Computed values

HSEsol predicts that BaMoO4 (space group #141) has a calculated Eg of 5.38 eV. Measurements on BaMoO4 (I41/a) find an optical gap of 4.43 eV (at an unstated temperature, by optical absorption, on a single crystal).
evGW0@r²SCAN gives CdZnSSe (space group P-4m2) a calculated Eg of 2.31 eV. Measurements on Cd0.5Zn0.5S0.5Se0.5 (wurtzite, P63mc) find a band gap of 2.45 eV (film, 300 K, optical transmission).
HISS predicts that Mg3Zn4O7 (space group #160) (biaxial ε∥ = +1%, (0001) plane) has a calculated Eg of 3.87 eV.
HSEsol predicts that ordered Mg0.5Zn0.5Rh (space group #225) has a calculated Eg of 0.00 eV.
DFT (r2SCAN) predicts that ordered InP0.5As0.5 (space group #156) (cell parameters taken from In2PSb) has a calculated Eg of 0.00 eV.
PBEsol+DMFT gives ordered Ta0.8Nb0.2 (space group #2) a calculated Eg of 0.00 eV.
DFT-PBEsol gives Sc4SnO8 (space group C2/m) a calculated Eg of 3.76 eV.
hybrid DFT (HSE06) gives half-Heusler YNiBi (pressurized to 4 GPa) (remark: doubtful: the run may have ended in a false, metastable or unconverged electronic or spin state) a calculated Eg of 0.30 eV.
hybrid DFT (HSE06) gives Ba2SbBr (space group #123) (cell parameters taken from Sr2SbBr) a calculated Eg of 0.00 eV.
optB88-vdW gives SbS2 (space group P21) a calculated Eg of 1.06 eV.
hybrid DFT (HSE06) predicts that Ge2BiSbSe5 (space group #160) has a calculated Eg of 0.20 eV.
WC gives MnGaSi (space group #139) (+2% equibiaxial strain in (001), other strain components zero) a calculated Eg of 0.00 eV.